Computed values

DFT (r2SCAN) gives V$_4$SiSb$_2$ (I4/mcm, No. 140) a maximum sphere-projected spin moment of 1.49 μ_B, an average spin splitting in the highest 1 eV of occupied states of 0.016 eV, a mean spin-splitting energy over the first 1 eV of the unoccupied bands of 0.016 eV, a max. current spin polarization P$_{max}$ of 0.0 % and a stabilization energy of the best altermagnetic state over the best competing magnetic state of 89 meV per magnetic atom.
DFT (r2SCAN) gives Al$_2$CuFe$_2$ (R$\bar{3}$m, No. 166) a maximum sphere-projected spin moment of 2.48 μ_B.
r2SCAN+U gives KMoO$_5$PCl (P4/nmm, No. 129) a maximum sphere-projected spin moment of 0.42 μ_B. Experimentally, KMoO5PCl (C2/m) has an ordered moment of 0.54 μB (for Mo, 1.5 K, neutron powder diffraction).
r2SCAN+U gives AlMnKO$_4$ (P2/m, No. 10) a maximum sphere-projected spin moment of 2.66 μ_B.
DFT (r2SCAN) predicts that FeCuSr$_2$O$_3$S (P4/nmm, No. 129) has a maximum sphere-projected spin moment of 3.61 μ_B. In experiments on it, the ordered moment is 3.42 μB (for Fe, 1.5 K, neutron powder diffraction).
DFT (r2SCAN) gives AuCu3-type Sn$_3$U a maximum sphere-projected spin moment of 2.49 μ_B.
r2SCAN+U gives Pt$_2$CuAg$_2$O$_6$ (C2/m, No. 12) a maximum sphere-projected spin moment of 0.71 μ_B.
DFT (r2SCAN) gives HfPdF$_6$ (Fm$\bar{3}$m, No. 225) a maximum sphere-projected spin moment of 1.48 μ_B.
DFT (r2SCAN) gives MnPdPtCu (F-43m) a maximum sphere-projected spin moment of 4.05 μ_B.
DFT (r2SCAN) gives europium copper antimonide (EuCu$_2$Sb$_2$) (P4/nmm) a maximum sphere-projected spin moment of 6.87 μ_B. Experimentally, it has an ordered moment of 7.08 μB (for Eu, 0.4 K, neutron powder diffraction).
r2SCAN+U predicts that NbFeO$_4$ (C2/m, No. 12) has a maximum sphere-projected spin moment of 3.93 μ_B.
r2SCAN+U predicts that KMo2(P2O7)2 (P-1) has a maximum sphere-projected spin moment of 1.77 μ_B.
r2SCAN+U gives FeBa$_2$TeO$_6$ (I4/mmm, No. 139) a maximum sphere-projected spin moment of 3.40 μ_B.
DFT (r2SCAN) gives Ga$_3$CuGd (I4mm, No. 107) a maximum sphere-projected spin moment of 7.10 μ_B.
DFT (r2SCAN) predicts that CuCo (P$\bar{3}$m1, No. 164) has a maximum sphere-projected spin moment of 1.94 μ_B.
r2SCAN+rVV10 predicts that V$_2$CrSe$_6$ (C2/m, No. 12) has a maximum sphere-projected spin moment of 2.57 μ_B.
r2SCAN+rVV10 gives 2H-VS$_2$ a maximum sphere-projected spin moment of 0.92 μ_B.
r2SCAN+rVV10 predicts that CeLaK$_2$Te$_4$ (P2/m, No. 10) has a maximum sphere-projected spin moment of 1.05 μ_B.
r2SCAN+rVV10 gives TaCoTe$_2$ (P2$_1$/c, No. 14) a maximum sphere-projected spin moment of 1.05 μ_B and a stabilization energy of the best altermagnetic state over the best competing magnetic state of -2.5 meV per magnetic atom.
DFT (r2SCAN) gives Mn4Pd7Au (P-1) a maximum sphere-projected spin moment of 4.15 μ_B.
DFT (r2SCAN) predicts that IrZnSbO$_6$ (P4$_2$nm, No. 102) has a maximum sphere-projected spin moment of 0.79 μ_B and a stabilization energy of the best altermagnetic state over the best competing magnetic state of -17 meV per magnetic atom.
r2SCAN+U predicts that FeMgP$_4$O$_{12}$ (C2/c, No. 15) has a maximum sphere-projected spin moment of 3.46 μ_B, an average spin splitting in the highest 1 eV of occupied states of 0.002 eV and a mean spin-splitting energy over the first 1 eV of the unoccupied bands of 0.012 eV.
DFT (r2SCAN) gives IrEuSi$_3$ (I4mm, No. 107) a maximum sphere-projected spin moment of 6.66 μ_B.
DFT (r2SCAN) gives Al$_2$CoTa$_3$N (Fd$\bar{3}$m, No. 227) a maximum sphere-projected spin moment of 0.88 μ_B and a stabilization energy of the best altermagnetic state over the best competing magnetic state of -8.9 meV per magnetic atom.
DFT (r2SCAN) gives CuBaO$_2$ (Cmcm, No. 63) a maximum sphere-projected spin moment of 0.57 μ_B and a stabilization energy of the best altermagnetic state over the best competing magnetic state of -20 meV per magnetic atom.
DFT (r2SCAN) gives AuVTi$_2$ (Ama2, No. 40) a maximum sphere-projected spin moment of 1.62 μ_B and a stabilization energy of the best altermagnetic state over the best competing magnetic state of -34 meV per magnetic atom.
DFT (r2SCAN) gives Zn$_2$MnSr$_2$As$_2$O$_2$ (I4/mmm, No. 139) a maximum sphere-projected spin moment of 3.92 μ_B.
r2SCAN+U gives BiZnFeO5 (P21/c) a maximum sphere-projected spin moment of 3.87 μ_B, an average spin splitting in the highest 1 eV of occupied states of 0.021 eV and a mean spin-splitting energy over the first 1 eV of the unoccupied bands of 0.049 eV.
DFT (r2SCAN) gives Mn$_4$ZrSi$_2$ (P4$_2$/mnm, No. 136) a maximum sphere-projected spin moment of 2.83 μ_B, an average spin splitting in the highest 1 eV of occupied states of 0.072 eV, a mean spin-splitting energy over the first 1 eV of the unoccupied bands of 0.064 eV, a max. current spin polarization P$_{max}$ of 20 % and a stabilization energy of the best altermagnetic state over the best competing magnetic state of 13 meV per magnetic atom.
r2SCAN+U+rVV10 predicts that VTiCl$_6$ (P$\bar{3}$1m, No. 162) has a maximum sphere-projected spin moment of 2.23 μ_B.
r2SCAN+U+rVV10 gives Rb2TlMnCl6 (P-1) a maximum sphere-projected spin moment of 4.31 μ_B.
DFT (r2SCAN) gives Fe$_4$Ti$_5$Sb$_4$ (R3m, No. 160) a maximum sphere-projected spin moment of 1.91 μ_B.